As1 Br4 Li1 (R-3m); vdW-DF-C09; lowest zone-center optical phonon frequency (negative if imaginary) -54.12 cm^-1
Ni5 Pd2 Pt1 (P4/mmm); SevenNet-l3i5 (machine-learned potential); ΔE_f 0.0 eV/atom
Ba2 Hg1 In2 O6 (R-3m); PBE+D3; ΔE_f -1.4 eV/atom
Hf1 S4 V1, nanosheet, uniaxial strain of -0.8% in the sheet plane, transverse to the shortest primitive vector; DFT-LDA; work function Φ 5.9 eV
Al1 As4 B1 Ga2 (Pm), at 3 GPa; GGA-PBE; V/N 20 Å3/atom
Mn1 N2 Sn1 (C2/m), (010)-plane biaxial strain: +2.4%; r²SCAN; net magnetization 0.0 Bohr magnetons per atom
Al2 Mo1 (Fm-3m); EAM (force field) (remark: without LO-TO splitting); highest-frequency Γ mode without LO–TO splitting 178 cm^-1
Zn6SSe5 (C2/m); PW91 (remark: doubtful); electronic density of states near the Fermi level (within about 0.4 eV) 0.179 states/eV per atom
I1 S1 Sb1 (Pnma); PBE+D3(BJ); V/N 29 Å3/atom; vs experimental value: volume 29.49 Å³/atom (diffraction)
ordered Ga₀.₆₂₅Al₀.₃₇₅N (Cm), Cm ordering, 50% unlike pairs; DFT-LDA (remark: doubtful: it includes the strain energy of another functional's geometry); ΔE vs. P3m1 order -2.107 meV/atom
S4 Sb1 Ta1 (Cm); DFT-LDA; ΔE_f -0.7 eV/atom
Al5 Mg2 (I4/mmm), under uniaxial strain of -1.2% in the [110] direction; MEAM (force field); V/N 18 Å3/atom
C3 Ge2 Si5 (R3m); GGA-PBE; unit cell dimension a 3.081 Å; c-axis lattice parameter 50.52 Å; ρ 3.859 g/cm^3; mean nearest-neighbour (NN) spacing 2.104 Å
ordered Mg₀.₅Hg₀.₅Se (P3m1); GGA-PBE; ρ 5.514 g/cm^3; mean nearest-neighbour (NN) spacing 2.635 Å; unit cell dimension a 4.348 Å; c-axis lattice parameter 7.040 Å; Hg-site bond length averaged over the 4 nearest neighbours 2.698 Å
Mo1 Nb3 S7 Se1 (P3m1); rev-vdW-DF2; computed E_g 0.0 eV
Ge3 Hf1 N8 Si1 Sn1 (Pm); GGA-PBE; computed lowest direct band-gap energy E_dir 1.490 eV
Mn1 Te1 (P6₃/mmc), under biaxial strain of +3.6% in the (0001) plane, other dimensions fixed; GGA-PBEsol; net magnetization 0.0 Bohr magnetons per atom
C1 Hf1 N1 Zr1 (P1); MACE-MPA-0 (machine-learned potential); V/N 12 Å3/atom
2H-SiC (P6₃mc), starting prototype: wurtzite; PET-OMat-S (machine-learned potential); energy relative to the C2 phase -704.2 meV/atom
Ag1 Ga1 S4 Zn2 (Pmn2₁); GGA-PBEsol; hole conductivity effective mass (directional harmonic mean) 0.431 m_0
ordered In₀.₅Al₀.₅O (R-3m); optB88-vdW; electronic density of states near the Fermi level (within about 0.2 eV) 0.110 states/eV per atom
GeSi7 (Pm); DFT-LDA (remark: doubtful: it includes the strain energy of another functional's geometry); ΔE_f 0.0 eV/atom
SrZrO3 (Pnma); rigid-ion Morse (force field); Voigt–Reuss–Hill shear modulus 88.66 GPa; modulus of elasticity (Hill average) 223.9 GPa; polycrystalline Poisson's ratio ν (Hill average) 0.263; polycrystalline longitudinal sound velocity 7.161 km s⁻¹; polycrystalline shear wave velocity 4.063 km s⁻¹; elastic Debye temperature θ_D 557.7 K; vs experimental value: Young's modulus 170 GPa (perovskite), Poisson's ratio 0.25
defect chalcopyrite CdGa₂Te₄, (001)-plane biaxial strain: +2.4%; GGA-PBEsol; V/N 32 Å3/atom; vs experimental value: unstrained CdGa2Te4 (I-4): volume 31.32 Å³/atom (diffraction)